Calculated properties

Task: estimate the MACE-MPA-0 (machine-learned potential) result for MoNbV2C3 (R3m, #160).
Answer: softest optical mode frequency at q = 0 (negative if unstable) 89.60 cm-1

Task: estimate the HSE06 result for CrTe2 (chromium ditelluride) (C2/m, #12) (spins parallel).
Answer: net spin moment 0.9 Bohr magnetons per atom
Experimentally, CrTe2 (P-3m1) has a saturation moment per atom of 0.7 μB (magnetisation).

Q: What does r2SCAN give for Sc2STe2 (R-3m, #166) (remark: doubtful: the gap is so narrow that the bands may be crossed or inverted)?
A: The theoretical lowest direct bandgap is 1.075 eV.

Task: estimate the PET-OMat-S (machine-learned potential) result for CaCoSn (P4/nmm, #129).
Answer: atomic volume 23 Å³ per atom

Task: estimate the LDA result for ZnGaAlS4 (I-4, #82).
Answer: electron effective mass m* 0.26 m0

Q: What does r2SCAN give for Mn2Fe3Pd3 (R-3m, #166) (remark: not the ground state)?
A: The density of electronic states g(E) within roughly 0.2 eV on either side of the Fermi level is 0.524 states/eV per atom, the near-EF spin polarization is -47.06 % and the largest on-site spin moment is 3.813 μ_B.

Q: What does SevenNet-0 (machine-learned potential) give for Rb4Ta3NbO12 (Im-3m, #229)?
A: The G_VRH is 115.6 GPa, the aggregate Young's modulus Y (VRH) is 286.1 GPa, the single-crystal elastic constant C11 is 382.0 GPa, the single-crystal elastic constant C12 is 81.37 GPa, the single-crystal elastic constant C44 is 96.86 GPa and the isotropic Poisson ratio (VRH) is 0.237.

Task: estimate the PBEsol result for Fe4Pt6CoNi (P4/mmm, #123) (at 8 GPa).
Answer: density of electronic states g(E) within roughly 0.4 eV on either side of the Fermi level 1.027 states/eV per atom, near-EF spin polarization -26.27 % and largest on-site spin moment 2.832 μ_B

Task: estimate the HSE06 result for CsB3S5 (P1) (+3% uniaxial strain along [100]).
Answer: longest Cs–neighbour distance in the first coordination sphere 4.400 Å and mean ε_trans -0.950 %

Q: What does B1WC give for Se3S (C2) (C2 order with 0% unlike pairs)?
A: The theoretical band gap is 2.5 eV.

Q: What does PBEsol give for WCr10 (C2/m, #12)?
A: The atomic volume is 12 Å³ per atom.

Task: estimate the HSE06 result for Sc4Pd3Au (Pm).
Answer: atomic volume 19 Å³ per atom

Q: What does N12 give for Zr3CrSe6 (R-3, #148)?
A: The net spin moment is 0.2 Bohr magnetons per atom.

Task: estimate the HSE06 result for Cd5Hg2STe6 (Cm).
Answer: shortest Te nearest-neighbour distance 2.825 Å and longest Te–neighbour distance in the first coordination sphere 2.871 Å

Q: What does PET-OMat-S (machine-learned potential) give for LiAuZn2Ge (I4mm, #107)?
A: The atomic volume is 18 Å³ per atom.

Task: estimate the r2SCAN result for Nb4Al2CN (P-31m).
Answer: theoretical density 6.549 g cm⁻³, average nearest-neighbor distance ⟨dNN⟩ 2.342 Å, cell parameter a 5.333 Å, unit cell dimension c 13.94 Å and mean distance between the niobium site and the 3 closest atoms 2.175 Å

Q: What does MS2 give for KH2PO3S (Cm, #8) (remark: doubtful: it includes the strain energy of another functional's geometry)?
A: The formation energy is -1.5 eV atom⁻¹.

Q: What does r2SCAN give for MnRu4Pb3 (I4/mmm, #139)?
A: The bulk modulus B0 is 165 GPa.

Task: estimate the PBEsol result for Cd2HgZnTe4 (Cm, #8) (+1.5% shear strain between [001] and [010]).
Answer: strain energy 0.414 meV per atom and τ_shear 0.269 GPa

Q: What does WC give for Na2LiAsSe4 (I-4)?
A: The hole conductivity effective mass (directional harmonic mean) is 0.889 m0.

Q: What does HSE06 give for Ca3Ga3Si2SbO14 (P321, #150) (+3% biaxial strain in the (0001) plane)?
A: The theoretical lowest direct bandgap is 5.406 eV, the hole conductivity effective mass (directional harmonic mean) is 3.158 m0, the strain energy is 11.84 meV per atom and the ⟨σ∥⟩ (tension positive) is 4.973 GPa.

Q: What does PET-OMAD-S (machine-learned potential) give for Zr2Ta3Cr (R-3m, #166) (+2.4% uniaxial strain along [1-100])?
A: The atomic volume is 18 Å³ per atom.

Q: What does BEEF-vdW give for TaRh2 (Immm, #71)?
A: The formation energy is -0.4 eV atom⁻¹.

Task: estimate the HSE06 result for CoCu (P-3m1).
Answer: atomic volume 12 Å³ per atom